C1 Lu2 S1 in R-3m | DFT-PBEsol | ΔHf -1.38 eV atom⁻¹
Ag3AsSe3 in R3c, -0.75% biaxial strain in the (0001) plane | DFT-r2SCAN | electron band mass 0.37 m_e
post-perovskite magnesium metagermanate in Cmcm, (001)-plane biaxial strain: -1% | DFT (LDA) | electron band mass 0.31 m_e
MgCdTe2 in P-4m2 | DFT-HSE06 | volume per atom 34.5 Å³ per atom
rhombohedral selenium in R-3 | DFT (LDA) | electron band mass 0.52 m_e
Al4 Ga1 Si1 Y2 in Amm2, (001)-plane biaxial strain: +1.5% | DFT-HSE06 | theoretical electronic band gap 0.00 eV
Ge1 S7 Sb4 in P-3m1 | rev-vdW-DF2 | C33 43.08 GPa | C44 24.38 GPa | Poisson's ratio (Hill) 0.228
C5H3BrN2O2 in P1, under an applied pressure of 4 GPa | r2SCAN+D3(BJ) | theoretical minimum direct band gap 2.284 eV
vanadium oxydifluoride (VOF2) in Imm2, collinear uudd ordering | HSE06+D3(BJ) | net magnetization 0.00 μB/atom
Bi1 Ca1 Cu1 in P6_3mc | PET-OMat-S (machine-learned potential) | volume per atom 24.4 Å³ per atom
Se1 Sn2 Ta1 Te7 V1 in Pm | rev-vdW-DF2 | volume per atom 28.5 Å³ per atom
Ba2 Ir1 Nb1 O6 in Fm-3m | DFT-r2SCAN | volume per atom 13.4 Å³ per atom
ordered In0.8Ga0.2P0.2Sb0.8 in Imm2 | N12 | ΔHf -0.06 eV atom⁻¹
Ag1 Co4 Cu1 in Amm2 | EAM (force field) | bulk modulus K 146 GPa
Al1 Cu1 Ni2 in P2/m | DFT-r2SCAN | ΔHf -0.25 eV atom⁻¹ [lab value: Al1 Cu1 Ni2 (alloy, Pm-3m): formation enthalpy = -155.6 kJ/mol, or -0.4032 eV/atom (high-temperature direct reaction calorimetry)]
Ba2 Bi2 O5 in P2_1/c | DFT-r2SCAN | a 7.416 angstrom | b-axis lattice constant 7.543 angstrom | cell length c 6.169 angstrom | density 7.567 g/cc | mean nearest-neighbour (NN) spacing 2.212 angstrom | cell angle beta (conventional cell) 100.6 ° [lab value: a = 7.341, b = 7.579, c = 6.072 Å (synchrotron X-ray and neutron powder diffraction, on the paper's own axes)]
Co1 Cu4 In1 in F-43m, (001)-plane biaxial strain: +0.8% | DFT-PBEsol | DOS within ~0.2 eV of EF 0.799 states/eV per atom | spin polarization near EF -51.90 % | maximum spin magnetic moment on a single atom 1.111 μ_B | E_strained − E_unstrained 0.578 meV per atom | average in-plane stress (σxx + σyy)/2 (tensile > 0) 1.327 GPa
Cd2 Pb1 Sn2 Te5 in I4mm | r2SCAN-L | DOS within ~0.2 eV of EF 0.117 states/eV per atom
C7 Si9 in P3m1, under an applied pressure of 2 GPa | rev-vdW-DF2 | volume per atom 11.4 Å³ per atom
As2 In3 N1 in P3m1, under an applied pressure of 1 GPa | DFT-PBEsol | DOS within ~0.4 eV of EF 0.133 states/eV per atom
Cs1 Dy1 S2 in R-3m, same cell size and shape as CsLuS2 | DFT-PBEsol | DOS within ~0.2 eV of EF 1.480 states/eV per atom | Fermi velocity averaged over the Fermi surface 0.450 10⁵ m/s | spin polarization near EF -100 % | maximum spin magnetic moment on a single atom 4.824 μ_B
super-tetragonal bismuth ferrite, +3% axial strain in the [100] direction | TASK | maximum spin magnetic moment on a single atom 4.054 μ_B [lab value: unstrained BiFeO3 (R3c): ordered moment = 3.8 μB (for Fe, approximate)]
Mn7Ni3 in C2/m | SevenNet-l3i5 (machine-learned potential) (remark: not the ground state) | shear modulus (VRH average) 78.50 GPa | VRH Young's modulus 196.8 GPa | Poisson's ratio (Hill) 0.253 | isotropic aggregate VP 5.276 km/s | transverse acoustic velocity vT in polycrystalline form 3.033 km/s | Debye temperature from elastic constants 452.2 K
Co1 Fe1 Zn2 Zr8 in I4/mmm | PET-OMat-S (machine-learned potential) (remark: without LO-TO splitting) | highest phonon wavenumber at q = 0 (without LO–TO splitting) 213 cm-1
Ir2 Mn1 Ta1 in P4/mmm, ferromagnetic alignment | r2SCAN+SOC (remark: doubtful) | net magnetization 0.61 μB/atom
As1 Cl2 F1 O1 in P2_1/c | N12-SX | theoretical electronic band gap 4.83 eV
Nb2Sn3Pb in Fdd2 | DFT-PBEsol | DOS within ~0.4 eV of EF 0.539 states/eV per atom
Co1 Ni1 Si2 in Pmc2_1, (001)-plane biaxial strain: -0.5% | GFN1-xTB (tight binding) | volume per atom 12.9 Å³ per atom
LuAlB2O6 in R-3 | DFT-PBEsol (remark: doubtful) | directional harmonic mean hole mass ⟨1/mh*⟩⁻¹ 1.274 m_e
RbKHfCl6 in I-4 | DFT-HSE06 | volume per atom 30.8 Å³ per atom
TlCuSe in P63/mmc | WC | ΔHf -0.18 eV atom⁻¹ [lab value: TlCuSe (P4/nmm): formation enthalpy = -81.37 kJ/mol (298 K, EMF of cells with a Cu+ solid electrolyte)]
Br4 Li2 Mg1 in Cmmm, +1.6% axial strain in the [010] direction | DFT-HSE06 | theoretical minimum direct band gap 5.825 eV | E_strained − E_unstrained 0.467 meV per atom | uniaxial stress (+ tensile, − compressive) 0.394 GPa